Simulation summary

Task: estimate the DFT (r2SCAN) result for Bi2Ca2RbCs [P4mm] (remark: without LO-TO splitting).
Answer: highest-frequency Γ mode without LO–TO splitting 185 cm-1

Task: estimate the MS-B86bl result for Ag3AuSe2 [R-3c].
Answer: me* 0.19 mₑ

Q: What does RPA@r²SCAN give for PNO [I212121]?
A: The formation energy from the elements is -1.15 eV/atom.
Experiment gives PNO (alloy, I-42d) a formation enthalpy of -371.7 kJ/mol, or -1.284 eV/atom (298 K, high-temperature solution calorimetry in sodium molybdate melt).

Q: What does rSCAN give for In4ZnPd [P4/mmm] (remark: doubtful: it includes the strain energy of another functional's geometry)?
A: The formation energy from the elements is -0.25 eV/atom.

Task: estimate the DFT (PBEsol) result for Ti2LaKO6 [C2/m] (uniaxially strained by +2% along [010], zero transverse strain).
Answer: energy relative to the unstrained structure 3.581 meV per atom and stress along the uniaxial loading direction (positive for tension) 3.397 GPa

Task: estimate the DFT (PBEsol) result for La2Se2HF [P-6m2].
Answer: hole effective mass mh* harmonically averaged over directions 0.992 mₑ, Voigt–Reuss–Hill shear modulus 49.25 GPa, Hill Young's modulus EH 123.3 GPa, elastic modulus C11 162.8 GPa, elastic modulus C12 64.80 GPa and elastic modulus C13 46.41 GPa

Task: estimate the MACE-MPA-0 (machine-learned potential) result for Cu2Ca2AsSb [P-6m2] ((10-10) biaxial strain, ε = -2.4%).
Answer: lowest zone-center optical phonon frequency (negative if imaginary) 49.42 cm-1

Q: What does DFT (r2SCAN) give for NaCsSeF6 [P312]?
A: The cell length a is 5.764 angstrom, the c is 6.328 angstrom, the volumetric mass density is 3.182 g/cm³, the average nearest-neighbour interatomic distance is 2.105 angstrom, the shortest Cs–X distance (X in the first shell) is 3.005 angstrom and the largest Cs–ligand distance in the first coordination shell is 3.005 angstrom.

Q: What does DFT (PBEsol) give for ZnMgNa2STe2 [Cm] (remark: doubtful)?
A: The hole effective mass mh* harmonically averaged over directions is 0.538 mₑ.

Q: What does DFT (PBEsol) give for Cu3NiMg2 [R-3m]?
A: The elastic modulus C33 is 198.9 GPa, the elastic modulus C44 is 48.15 GPa, the Drude plasma energy ħω_p averaged over directions is 5.174 eV, the ħω_p,ab is 5.447 eV, the ħω_p,c is 4.580 eV and the directionally averaged resistivity–mean free path product is 12.10 10⁻¹⁶ Ω m².

Q: What does DFT (LDA) give for RuVW4 [P4/mmm]?
A: The electronic density of states near the Fermi level (within about 0.2 eV) is 0.933 states/eV per atom.

Task: estimate the hybrid DFT (HSE06) result for Al2In3P3As2 [R3m] (pressurized to 6 GPa).
Answer: atomic volume 22.9 A^3/atom

Task: estimate the DFT (r2SCAN) result for NaBrCl2 [R-3m] (remark: doubtful: it relaxed to a cell whose proportions differ from the given one's by over 8%).
Answer: hole effective mass mh* harmonically averaged over directions 1.626 mₑ

Q: What does DFT (PBEsol) give for CdNaP [P63/mmc] (remark: doubtful: the gap is so narrow that the bands may be inverted)?
A: The hole effective mass mh* harmonically averaged over directions is 0.067 mₑ.

Q: What does HSE03+SOC give for NbZr2 [I4/mmm]?
A: The theoretical band gap Eg is 0.00 eV.

Q: What does LAK give for Ge4PbC3 [P3m1]?
A: The electronic density of states near the Fermi level (within about 0.2 eV) is 0.205 states/eV per atom.

Task: estimate the MACE-MPA-0 (machine-learned potential) result for CoSnSi [F-43m].
Answer: lowest zone-center optical phonon frequency (negative if imaginary) 213.0 cm-1

Task: estimate the SevenNet-0 (machine-learned potential) result for TiTa2Sb [P42/mmc].
Answer: lowest zone-center optical phonon frequency (negative if imaginary) 99.42 cm-1

Task: estimate the PET-MAD-S 1.6 (machine-learned potential) result for BaMgCu2P2 [P-3m1] (+0.5% biaxial strain in the (11-20) plane).
Answer: lowest zone-center optical phonon frequency (negative if imaginary) 85.04 cm-1

Task: estimate the PBEsol+D3(BJ) result for AlInSSe [Pm].
Answer: hole effective mass mh* harmonically averaged over directions 0.447 mₑ

Task: estimate the PET-OMAD-S (machine-learned potential) result for Au2Pt3 [P-3m1].
Answer: bulk modulus B 226 GPa

Task: estimate the DFT (LDA) result for Sn2ZrS5Se [P3m1] ((0001) biaxial strain, ε = +0.8%).
Answer: atomic volume 22.0 A^3/atom

Task: estimate the BEEF-vdW result for NbS2 (niobium(IV) sulfide) [R-3m] (pressurized to 1.5 GPa).
Answer: electronic density of states near the Fermi level (within about 0.2 eV) 0.623 states/eV per atom and mean Fermi velocity ⟨vF⟩ 4.189 10⁵ m/s

Q: What does PBEsol+D4 give for Ca3SeC3 [Cmmm] (+1% uniaxial strain along [010])?
A: The energy relative to the unstrained structure is 1.018 meV per atom and the stress along the uniaxial loading direction (positive for tension) is 1.601 GPa.